{"formula": "hexagonal lead bromide", "sg": "P63mc", "case": "two-dimensional crystal, layer number N = 1", "xc": "rVV10", "EA [eV]": 4.45}
{"formula": "wurtzite aluminum nitride", "case": "(10-10)-oriented surface, 10.8 Å thick", "xc": "HSE06@PBE", "EA [eV]": 2.58, "experiment": "AlN (wurtzite, P63mc): electron affinity 1.9 eV (298 K)"}
{"formula": "tetragonal ZrOS", "sg": "P4/nmm", "case": "(100) surface, 9.0 Å film", "xc": "DFT-LDA", "EA [eV]": 4.68}
{"formula": "cubic SnGe", "sg": "F-43m", "case": "(110)-oriented surface, H-passivated thin film, t = 6.6 Å", "xc": "AM05", "EA [eV]": 3.53}
{"formula": "trigonal zirconium disulfide", "sg": "P-3m1", "case": "two-dimensional crystal, 5L", "xc": "PBE+D3(BJ)", "EA [eV]": 5.42}
{"formula": "3R-MoS2", "sg": "R3m", "case": "sheet, 2 layers", "xc": "PBE+D3(BJ)", "remark": "doubtful", "EA [eV]": 4.17, "experiment": "MoS2 (P63/mmc): electron affinity 4 eV"}
{"formula": "Ge2SiN4", "sg": "P21/m", "case": "(010) surface, 6.0 Å film", "xc": "vdW-DF-C09", "EA [eV]": 4.76}
{"formula": "tetragonal magnesium acetylide", "sg": "I4/mmm", "case": "(001)-oriented surface, 14.1 Å thick", "xc": "HSE06@PBE", "EA [eV]": 4.28}
{"formula": "orthorhombic BeZn2S2Se", "sg": "Imm2", "case": "(010)-oriented surface, 22.2 Å thick", "xc": "DFT (PBEsol)", "EA [eV]": 3.27}
{"formula": "trigonal ZnHg2S2Se", "sg": "P3m1", "case": "(11-20)-oriented surface, 8.3 Å thick", "xc": "DFT (PBE)", "EA [eV]": 4.66}
{"formula": "trigonal Ge3SSeTe", "sg": "P3m1", "case": "(11-20)-oriented surface, 4.0 Å thick", "xc": "DFT (PBE)", "EA [eV]": 3.83}
{"formula": "InGaSe2", "sg": "P-3m1", "case": "sheet, 2 layers", "xc": "PBEsol+D3(BJ)", "remark": "doubtful", "EA [eV]": 4.82}
{"formula": "HfSiO4", "sg": "F-43m", "case": "(110) surface, 8.7 Å film", "xc": "DFT (PBE)", "EA [eV]": 5.17}
{"formula": "γ-indium monoselenide", "case": "two-dimensional crystal, 3L", "xc": "r2SCAN+rVV10", "EA [eV]": 4.59, "experiment": "InSe (layered, R3m): electron affinity 4.45 eV (few layers)"}
{"formula": "AlGaN2", "sg": "P3m1", "case": "(11-20) surface, 4.8 Å film", "xc": "DFT (PBE)", "EA [eV]": 3.93}
{"formula": "monoclinic W2Se3S", "sg": "Cm", "case": "two-dimensional crystal, layer number N = 1", "xc": "hybrid DFT (HSE06)", "remark": "doubtful", "EA [eV]": 3.53}
{"formula": "trigonal Al3SbAs2", "sg": "P3m1", "case": "(11-20)-oriented surface, 4.2 Å thick", "xc": "HSE06@PBE", "EA [eV]": 3.40}
{"formula": "monoclinic AlGa5As6", "sg": "Cm", "case": "(010)-oriented surface, 18.3 Å thick", "xc": "DFT (r2SCAN)", "EA [eV]": 4.06}
{"formula": "tetragonal lanthanum oxychloride", "case": "(100)-oriented surface, 8.3 Å thick", "xc": "DFT (PBE)", "EA [eV]": 1.65}
{"formula": "trigonal Hg3SSeTe", "sg": "P3m1", "case": "(11-20)-oriented surface, 8.9 Å thick", "xc": "PBE+D3(BJ)", "EA [eV]": 4.61}
{"formula": "AgLiCl2", "sg": "R-3m", "case": "(10-10) surface, 8.6 Å film", "xc": "DFT-LDA", "EA [eV]": 4.33}
{"formula": "monoclinic Mo2S3Se", "sg": "P21/m", "case": "two-dimensional crystal, layer number N = 1", "xc": "optB88-vdW", "remark": "doubtful", "EA [eV]": 4.21}
{"formula": "orthorhombic strontium zirconate", "sg": "Pnma", "case": "(001)-oriented surface, 8.6 Å thick", "xc": "HSE06@PBE", "EA [eV]": 1.73}
{"formula": "orthorhombic CsTlP2S6", "sg": "Imm2", "case": "(100)-oriented surface, 14.2 Å thick", "xc": "DFT (PBEsol)", "EA [eV]": 4.01}
{"formula": "monoclinic SnSSe", "sg": "Cm", "case": "two-dimensional crystal, layer number N = 1", "xc": "optB88-vdW", "remark": "doubtful", "EA [eV]": 5.41}
{"formula": "rhombohedral antimony selenide", "case": "two-dimensional crystal, 2L", "xc": "PBE+D3(BJ)", "EA [eV]": 4.88, "experiment": "Sb2Se3 (Pnma): electron affinity 4.15 eV"}
{"formula": "BeCdSn2P4", "sg": "I-4", "case": "(100) surface, 8.5 Å film", "xc": "HSE06@PBE", "EA [eV]": 3.72}
{"formula": "rhombohedral Al4P2AsSb", "sg": "R3m", "case": "(11-20)-oriented surface, 6.0 Å thick", "xc": "HSEsol", "remark": "doubtful: the step to a band edge, which was taken from another method's bands, may not hold here", "EA [eV]": 5.01}
{"formula": "monoclinic KSbSe2", "sg": "P2/c", "case": "(001)-oriented surface, 18.8 Å thick", "xc": "DFT (r2SCAN)", "EA [eV]": 3.60}
{"formula": "alpha-MoO3", "sg": "Pnma", "case": "sheet, 2 layers", "xc": "r2SCAN+rVV10", "EA [eV]": 6.86, "experiment": "MoO3 (Pnma): electron affinity 6.4 eV"}
{"formula": "trigonal GaBN2", "sg": "P3m1", "case": "(11-20)-oriented surface, 5.7 Å thick", "xc": "DFT-LDA", "EA [eV]": 3.57}
{"formula": "rhombohedral Hg2STe", "sg": "R3m", "case": "(11-20)-oriented surface, 8.8 Å thick", "xc": "DFT (PBEsol)", "EA [eV]": 4.51}